Calculated properties

With PET-OMAD-S (machine-learned potential), we obtain for trigonal ordered Al0.25Ga0.75N (space group P3m1, no. 156) (-2.25% uniaxial strain along [11-20]) a ΔE vs. the undeformed cell of 5.067 meV atom⁻¹ and a longitudinal stress in uniaxial tension (+) or compression (−) of -6.480 GPa. Calculations on Si3GeSn2 (space group Imm2) (-0.8% uniaxial strain along [001]) with DFT-PBEsol yield a volume per atom of 25 Å³ per atom. With PBE0@PBE, we obtain for GeSi7 (space group Pm) (+4.5% shear strain between [010] and [100]) a calculated energy gap of 1.4 eV. Calculations on monoclinic TiSn3S4Se4 (space group C2/m, no. 12) (+1.2% uniaxial strain along [001]) with DFT-PBEsol yield a DOS near EF (about ±0.4 eV) of 0.313 states/eV per atom, a ΔE vs. the undeformed cell of 0.516 meV atom⁻¹ and a longitudinal stress in uniaxial tension (+) or compression (−) of 0.782 GPa. With hybrid DFT (HSE06), we obtain for CdZnS2 (space group P-4m2) (-1.5% biaxial strain in the (001) plane) a calculated smallest direct gap of 2.125 eV. With rigid-ion Morse (force field), we obtain for trigonal lithium barium magnesium oxide Li2Ba2Mg2O5 (space group P-3m1, no. 164) a bulk modulus B of 96 GPa. Experimentally, unstrained ZnTe (F-43m) has a volume of 28.22 Å³/atom (diffraction). Calculations on zinc telluride (ZnTe) (+0.8% biaxial strain in the (001) plane) with PET-OMat-S (machine-learned potential) yield a volume per atom of 30 Å³ per atom. With LDA+SOC, we obtain for monoclinic tungsten molybdenum silicide W2MoSi6 (space group C2/m, no. 12) a DOS near EF (about ±0.2 eV) of 0.085 states/eV per atom. Calculations on Ce (space group P63/mmc) with DFT (r2SCAN) yield a DOS near EF (about ±0.2 eV) of 2.114 states/eV per atom and a Fermi velocity averaged over the Fermi surface of 3.095 10⁵ m/s. With WC, we obtain for orthorhombic intermetallic NiAl2 (space group Immm, no. 71) (+3.6% shear strain between [010] and [001]) a DOS near EF (about ±0.2 eV) of 0.273 states/eV per atom and a Fermi velocity averaged over the Fermi surface of 7.570 10⁵ m/s. Calculations on rhombohedral Nb5C2N3 (space group R-3m, no. 166) (+1% biaxial strain in the (10-10) plane) with DFT-PBE (remark: doubtful) yield a DOS near EF (about ±0.2 eV) of 0.410 states/eV per atom. With DFT-PBEsol, we obtain for tetragonal barium yttrium sulfide Ba3Y2S6 (space group I4/mmm, no. 139) a formation enthalpy of -2.1 eV/atom.